Calculations on cubic barium metastannate with PBEsol yield a B0 of 150 GPa. Measurements on it find a bulk modulus of 146 GPa (cubic, ceramic).

With PBE, we obtain for CoAgCuIn in P3m1, no. 156 a magnetic moment per atom of 0.38 Bohr magnetons per atom.

Calculations on the (111) surface of Ca2OsH6 in Fm-3m, no. 225 (thickness t = 4.1 Å) with PBE yield an ionization potential of 3.72 eV.

With PBE, we obtain for the (11-20) surface of NiAs-type TiAs in P63/mmc (3.6 Å film) an average DOS within approximately ±0.4 eV of the Fermi level of 0.697 states/eV per atom.

With PBE, we obtain for a neutral Al interstitial in InGaAl2O6 in R3 (40-atom cell) a largest displacement magnitude among host-lattice atoms of 0.893 Å.

Calculations on a neutral In vacancy (6-fold site) in BaSrIn2O5 in Cc (36-atom cell) with r²SCAN (remark: doubtful) yield a total spin moment per cell of 3 Bohr magnetons.

Calculations on the (100) surface of Ti2IrNiGe2 in Pmn2_1, no. 31 (thickness t = 7.7 Å) with PBE yield a γ_surf of 1.96 J/m².

Calculations on P substituting for Ge (next to 4 Si) in Si7C3Ge4 in R3m (25% P) with LDA yield an average DOS within approximately ±0.4 eV of the Fermi level of 0.194 states/eV per atom.

Calculations on the (010) surface of Sc3AlN4 in C2/m, no. 12 (thickness t = 4.6 Å) with r²SCAN yield a γ_surf of 3.09 J/m².

With PET-OMat-S (machine-learned potential), we obtain for Si3C2Ge in C2221 a mean atomic volume of 13.5 A^3/atom.

With r²SCAN, we obtain for Sc3AlInN5 in Cm an In–neighbour distance averaged over the 6 closest atoms of 2.289 Å and an Al–neighbour distance averaged over the 6 closest atoms of 2.155 Å.

Calculations on the (100) surface of Pb2SSe in Pmn2_1, no. 31 (thickness t = 8.6 Å) with LDA yield a CBM depth below vacuum of 3.81 eV.

With PBEsol, we obtain for a (111)-oriented slab of PtNi3 (slab thickness of about 8 Å) an average DOS within approximately ±0.2 eV of the Fermi level of 1.751 states/eV per atom, a spin polarization near the Fermi level of -74.51 % and a maximum local spin moment of 0.761 Bohr magnetons.

With r²SCAN, we obtain for a Si_Ge center (site 6 of 6) in Ge3C in P3m1, no. 156 (substituted fraction x = 1/24) (remark: doubtful: it includes the strain energy of another functional's geometry) a ΔE_sub of -0.18 eV.

Calculations on the (001) surface of diiron silicide in I4/mmm, no. 139 (thickness t = 17.6 Å) with PBEsol yield an average DOS within approximately ±0.2 eV of the Fermi level of 0.885 states/eV per atom, a spin polarization near the Fermi level of -9.49 % and a maximum local spin moment of 2.186 Bohr magnetons.

Calculations on the (110) surface of zinc-blende gallium monophosphide (thickness t = 7.7 Å) with LDA yield a theoretical direct band gap of 1.704 eV. In the lab, bulk GaP (F-43m) shows a smallest direct gap of 2.78 eV (E0 end point of the alloy series).

With PBE, we obtain for the (001) surface of TaNb2C3 in Immm (4.8 Å film) an average DOS within approximately ±0.2 eV of the Fermi level of 0.644 states/eV per atom.

With r2SCAN+rVV10, we obtain for a sheet of LiSbO2 in P4mm (4 layers) (remark: doubtful) an ionization potential of 4.89 eV.

With PET-OMAD-S (machine-learned potential), we obtain for a neutral Te_i center in Pt3Se4Te2 in P-3m1, no. 164 (36-atom supercell, elemental reference states) (remark: doubtful: it includes the strain energy of another functional's geometry) a formation energy of 2.95 eV.

Calculations on Sr4HfZr3O12 in P4/m with MACE-MPA-0+D3(BJ) (machine-learned potential) yield a ΔH_mix relative to SrHfO3 (I4/mcm) and SrZrO3 (I4/mcm) of 0.794 meV/atom.

With CHGNet 0.3.0 (machine-learned potential), we obtain for the (100) surface of CaMnSn in P4/nmm, no. 129 (thickness t = 6.7 Å) (remark: not the ground state) a γ_surf of 0.65 J/m².

Calculations on a Pb_Al center in In2AlSb3 in I-4m2, no. 119 (substituted fraction x = 1/5) with r²SCAN yield a unit-cell parameter a of 4.589 Å, a c of 19.41 Å, an average nearest-neighbor distance at the 4-coordinate dopant site of 2.997 Å and a per-atom volume change ΔV/V0 of 2.642 %.

With PBEsol, we obtain for the (100) surface of Y2Si3N4O3 melilite (thickness t = 11.4 Å) a theoretical direct band gap of 1.654 eV.

Calculations on ScInAlGaO6 in R3, no. 146 with LDA (remark: doubtful) yield a hole effective mass (harmonic mean over directions) of 1.877 m₀.

With LDA, we obtain for YSc2InAlN5 in Imm2, no. 44 a theoretical energy band gap of 0.70 eV.

Calculations on GaVC2 in P6_3mc, no. 186 with MACE-MPA-0 (machine-learned potential) yield an E_form of 0.29 eV atom⁻¹.

Calculations on a neutral V_Se center in CdI2-type hafnium(IV) selenide (+0.8% biaxial strain in the (0001) plane, 27-atom supercell) with PBE+D3(BJ) yield a mean radial shift ⟨Δr⟩ of the defect's first neighbours (negative if inward) of 0.316 Å and a largest displacement magnitude among host-lattice atoms of 0.317 Å.

Calculations on the (11-20) surface of Sn2GeSi in R3m, no. 160 (d_slab = 8.5 Å, hydrogen termination) with PBEsol yield a CBM depth below vacuum of 3.83 eV.

Calculations on TaWMo in Fmm2, no. 42 with PET-MAD-S 1.6 (machine-learned potential) yield an E_form of -0.06 eV atom⁻¹.

Calculations on the (010) surface of BeCd2SSe2 in Imm2, no. 44 (thickness t = 18.4 Å) with HSE06@PBE yield a CBM depth below vacuum of 3.94 eV.

Calculations on MnFe6 in C2/m, no. 12 with r²SCAN yield a magnetic moment per atom of 2.75 Bohr magnetons per atom.

With r²SCAN, we obtain for Na4Br3Cl in Pm-3m, no. 221 (remark: doubtful: the differences between the cells may be largely numerical noise or rounding) a ΔH_mix relative to NaCl (Fm-3m) and NaBr (Fm-3m) of 10.28 meV/atom.